Calculated properties

When Cu4SSeTe2 (space group P3m1) (+1% biaxial strain in the (10-10) plane) is calculated with MACE-MPA-0 (machine-learned potential), the atomic volume is 22.5 Å³ per atom.
We ran GAM on Co2Al2PbSi (space group Imma) and found that its atomic volume is 15.2 Å³ per atom.
We ran PET-OMat-S (machine-learned potential) on PtAu3 (space group C2/m) and found that its atomic volume is 17.2 Å³ per atom.
When GaInS2Te (space group Cc) is calculated with DFT-PBEsol, the atomic volume is 28.1 Å³ per atom.
When CaZrGeO5 (space group C2/c) is calculated with r2SCAN+SOC, the atomic volume is 13.4 Å³ per atom.
When Y6C2NO3 (space group C2/m) is calculated with DFT-HSE06, the atomic volume is 14.8 Å³ per atom.
When L12 Pt3Ni is calculated with TM, the atomic volume is 14.0 Å³ per atom.
We ran PET-OMat-S (machine-learned potential) on ZnAu2Ni (space group P4mm) and found that its atomic volume is 15.1 Å³ per atom.
When 8H-carborundum is calculated with MACE-MPA-0 (machine-learned potential), the atomic volume is 10.6 Å³ per atom. In experiments on it, the volume is 10.34 Å³/atom (8-layer polytype, diffraction).
When In2Al3As5 (space group I-4m2) (at 1 GPa) is calculated with r2SCANh, the atomic volume is 24.5 Å³ per atom.
When Al5Ta3 (space group Pmmm) is calculated with DFT-r2SCAN, the atomic volume is 16.1 Å³ per atom.
When Ni2Y2Te (space group P-6m2) (+1% biaxial strain in the (0001) plane) is calculated with DFT-PBEsol, the atomic volume is 21.7 Å³ per atom.
When Pb3Pt5 (space group Cmmm) is calculated with PET-OMat-S (machine-learned potential) (remark: doubtful: it relaxed to a cell whose proportions differ from the given one's by over 8%), the atomic volume is 19.4 Å³ per atom.
We ran DFT-r2SCAN on RuW (space group Pmma) and found that its atomic volume is 14.8 Å³ per atom.
We ran DFT-r2SCAN on ordered In0.25Ga0.5Al0.25P (space group R3m) and found that its atomic volume is 21.7 Å³ per atom.
When beta-cuprous mercuric iodide is calculated with HISS, the atomic volume is 33.7 Å³ per atom. In experiments on it, the volume is 32.45 Å³/atom (diffraction).
We ran r2SCAN+SOC on WSnCu6Se4S4 (space group Imm2) (+0.8% biaxial strain in the (010) plane) and found that its atomic volume is 21.3 Å³ per atom.
When ScSnTe (space group P4/nmm) (-1% biaxial strain in the (001) plane) is calculated with DFT-HSE06, the atomic volume is 24.7 Å³ per atom.
When BaSrMo2O8 (space group Pm) is calculated with PBE0, the atomic volume is 16.7 Å³ per atom.
We ran r2SCAN+SOC on Cu2MgBaP2 (space group P-3m1) and found that its atomic volume is 18.7 Å³ per atom.
We ran DFT-PBEsol on BaScGeF (space group P4/nmm) (-1% biaxial strain in the (110) plane) and found that its atomic volume is 24.1 Å³ per atom.
We ran DFT-PBEsol on Ag2TeI4 (space group I4/m) and found that its atomic volume is 34.6 Å³ per atom.
We ran DFT-r2SCAN on Al2Ga4P3As3 (space group P-4m2) and found that its atomic volume is 21.5 Å³ per atom.
When YLiTe2 (space group P4/mmm) is calculated with DFT-r2SCAN, the atomic volume is 28.8 Å³ per atom.